Simulation summary

| formula | symmetry | theory | result | experiment |
|---|---|---|---|---|
| Cs₆Br₂Cl₃F | C2/m | r2SCAN+rVV10 | effective mass of electrons along the crystallographic b axis 0.41 m_e; electron effective mass at 6° from the normal to the ab plane 0.42 m_e; electron m* at 6° relative to the a axis 0.44 m_e | - |
| LaNi₂ZnAl₄ | Immm | DFT (r2SCAN) | principal EFG component V_zz at the La site 14.1 ×10²¹ V/m²; η_Q(La) 0.11; magnitude of the La quadrupole coupling constant 70.4 MHz; frequency of the uppermost La NQR line 15.1 MHz; principal EFG component V_zz at the Ni site 1.91 ×10²¹ V/m²; η_Q(Ni) 0.34 | - |
| K4AgBr6 | P4/mnc | r2SCAN+rVV10 shifted to the HSE06 gap | long-wavelength refractive index 3.18; electronic part of the relative permittivity (ε_el) 10.1; Δn(λ → ∞) 2.802; 589 nm birefringence 1.040; energy at which direct absorption first reaches 1 per micrometre 0.90 eV; theoretical onset–gap separation (E_onset − E_gap) 0.07 eV | - |
| BaLaMg₂Sn₂ | P3̄m1 | DFT (r2SCAN) | unscreened Drude plasma energy 2.68 eV; lowest of the three principal unscreened plasma energies 1.24 eV; lowest plasmon excitation energy 11.20 eV; solar absorptivity of the opaque material 53 %; luminous transmittance of a 10 nm thick film 28 %; width of the energy range where the principal components of Re ε differ in sign 0.11 eV | - |
| Mo₂C | P3̄1m | DFT (r2SCAN) | bulk modulus B_0 312 GPa | Mo2C (Pbcn): bulk modulus = 307 GPa (by high-pressure x-ray diffraction) |
| Sr3CoMn2O9 | C2/m | r2SCAN+U | Sr 4d projected DOS at the Fermi level (states/eV per Sr atom) 0.028; Co 3d projected DOS at the Fermi level (states/eV per Co atom) 0.18; Mn 3d projected DOS at the Fermi level (states/eV per Mn atom) 0.008; O 2p projected DOS at the Fermi level (states/eV per O atom) 0.38 | - |
| MgAu₅Zn₆ | Immm | DFT (r2SCAN) | Au 5d electron count per atom (filled states) 9.8; band center ε_5d − E_F of occupied Au states -5.27 eV; Zn 3d electron count per atom (filled states) 10; band center ε_3d − E_F of occupied Zn states -7.97 eV | - |
| chalcopyrite BeGeN₂ | - | GW (G0W0@r2SCAN) | theoretical band gap 5.0 eV | BeGeN2 (Pmc21): band gap = 4.9 eV (powder, diffuse reflectance) |
| PdAu₃In | Cmcm | DFT (r2SCAN) | D(E_F) with spin-orbit interaction 0.29 per eV per atom | - |
| Ca₂LaRhPt₂Pb₃ | Amm2 | DFT (r2SCAN) | volume 24 Å³/atom | - |
| Nb₂Co₁₂P₇ | P6̄ | DFT (r2SCAN) | density of states at the Fermi energy 0.37 per eV per atom | - |
| Tb₃GaO₆ | Cmc2₁ | DFT (r2SCAN) | density of states effective mass for electrons 0.46 m_e; effective density of states in the conduction band at 300 K 7.7e+18 cm^-3; energy separation between the two lowest conduction bands 0.95 eV; m_h* 2.1 m_e; valence band DOS mass 3.9 m_e; effective valence band density of states (300 K) 1.9e+20 cm^-3 | - |
| BaMgIrO₆ | P312 | DFT (r2SCAN) | electron band mass 6.10 m_e | - |
| Y2PtCuAl4 | Amm2 | DFT (r2SCAN) | absorptive part of the interband relative permittivity at 3 eV 13; absorptive part of the interband relative permittivity at 5 eV 8.8 | - |
| Tl2SnS3 | C2/m | r2SCAN+rVV10 | elastic tensor component C46 0.4 GPa | - |
| SrCoRuO₆ | P312 | r2SCAN+U | bulk modulus B_0 107 GPa | - |